Computed values

According to GGA-PBE, MnMoGe2 (P21) ((001) in-plane biaxial strain of -1%) has a volume of 15 Å³/atom.
At the GGA-PBEsol level, AlIn (R-3m) shows a bulk modulus of 55 GPa.
At the GW (G₀W₀@PBE) level, ordered CdS0.5Se0.5 (P3m1) shows a calculated smallest direct gap of 1.526 eV.
At the GGA-PBEsol level, Ta3VO10 (Amm2) (+1.5% shear strain between [001] and [100]) shows a mean distance to the nearest neighbour of 1.820 Å and a longest distance from O to its first shell of neighbours of 1.988 Å.
According to GGA-PBE, CdZnO2 (R3m) has a lattice constant a of 3.428 Å, a lattice constant c of 17.23 Å, a density of 5.962 g/cm³ and a mean distance to the nearest neighbour of 2.049 Å.
At the PET-OMAD-S (machine-learned potential) level, CdSbS2Br (C2/m) shows an energy of formation of -0.6 eV/atom.
At the r2SCAN meta-GGA level, Pt5S4 (P21/c) shows an energy of formation of -0.4 eV/atom.
According to WC, TaSiGeC (R3m) has an energy of formation of 0.3 eV/atom.
At the HSE06@PBE level, SiO2 (P6422) (+0.75% uniaxial strain along [1-100]) shows a calculated smallest direct gap of 7.647 eV. Experiment gives unstrained SiO2 (P42/mnm) an optical gap of 8.75 eV (single crystal, 290 K, optical absorption threshold).
According to GGA-PBEsol, Pb3HfNb2O9 (Cmmm) has an energy of formation of -2.2 eV/atom.
At the GGA-PBEsol level, 4H-carborundum ((11-20) in-plane biaxial strain of -0.8%) (remark: doubtful: the result may have an error that comes from the set-up or the analysis) shows a mean electron mass of 0.34 m_e. As measured, unstrained SiC (4H, P63mc) has an electron mass of 0.36 m_e (300 K).
At the GGA-PBEsol level, HfZrO4 (P-4m2) (at 9 GPa) (remark: without LO-TO splitting) shows a top optical phonon of 690 cm-1.
At the optB88-vdW level, YPb3 (Pm-3m) shows a bulk modulus of 46 GPa.
At the r2SCAN meta-GGA level, LaYSc2O6 (Cm) (uniaxial strain ∥ [100]: +1.5%) shows a mean electron mass of 1.42 m_e.
According to GGA-PBEsol, GeTeO4 (Cmmm) has a volume of 12 Å³/atom.
According to GGA-PBE, In2GaAl4As7 (Imm2) has a volume of 25 Å³/atom.
At the GGA-PBE level, CuNi3Sn2Bi (Cm) (uniaxial strain ∥ [001]: +2%) shows a volume of 18 Å³/atom.
At the revTPSS level, LaScB2S6 (R-3) (lattice parameters set to LuScB2S6 values) (remark: doubtful: the result may have an error that comes from the set-up or the analysis) shows a calculated smallest direct gap of 2.189 eV.
According to GGA-PBE, TiMnFe4 (P-6m2) (remark: doubtful) has a density of states within about 0.4 eV of the Fermi level of 1.056 states/eV per atom, a spin polarisation near the Fermi level of 12.50 % and a largest spin moment on one atom of 3.233 μB.
According to r2SCAN meta-GGA, YGa2 (P6/mmm) (+1.5% uniaxial strain along [0001]) has a density of states within about 0.2 eV of the Fermi level of 0.357 states/eV per atom, a mean Fermi velocity of 6.853 10⁵ m/s and an energy relative to the unstrained cell of 1.640 meV/atom.
According to GGA-PBEsol, Ba2SnTiO6 (P4/mmm) ((110) in-plane biaxial strain of +1.5%) has a volume of 14 Å³/atom.
At the GGA-PBE level, tin(IV) oxide (P42/nmc) shows a calculated band gap of 0.8 eV. In the lab, SnO2 (rutile, P42/mnm) shows a band gap of 3.6 eV (single crystal).
According to DFT-LDA, In2GaAlS6 (R3) (R3 order with 88% unlike pairs) has a hole mass (harmonic mean over directions) of 0.631 m_e.
According to HSE06 hybrid DFT, TiSiC2 (P63mc) has a calculated smallest direct gap of 2.032 eV.
At the PET-MAD-S 1.6 (machine-learned potential) level, Hf2Ti2AlN3 (P63/mmc) ((0001) in-plane biaxial strain of -1%) shows a volume of 12 Å³/atom.
According to DFT-LDA, Co3NiGe4 (R3) (+1.6% biaxial strain in the (0001) plane, other dimensions held) has an energy relative to the unstrained cell of 7.350 meV/atom and a mean in-plane stress, positive in tension of 5.909 GPa.
At the GGA-PBE level, InB4AsSb4 (R3m) shows a volume of 21 Å³/atom.
According to r2SCAN meta-GGA, PdPtGe2 (Pmc21) (remark: doubtful: it includes the strain energy of another functional's geometry) has an energy of formation of -0.5 eV/atom.
At the GW (G₀W₀@PBE) level, aluminum orthoniobate (P21/c) (P = 9 GPa) shows a calculated smallest direct gap of 3.458 eV.
At the GGA-PBE level, wurtzite Si0.5Ge0.5 shows a mean electron mass of 0.13 m_e.
At the GGA-PBEsol level, ScGa2BN4 (P3m1) shows a volume of 11 Å³/atom.
At the GGA-PBE level, ordered In0.5Al0.5Bi (P3m1) shows an energy of formation of 0.1 eV/atom.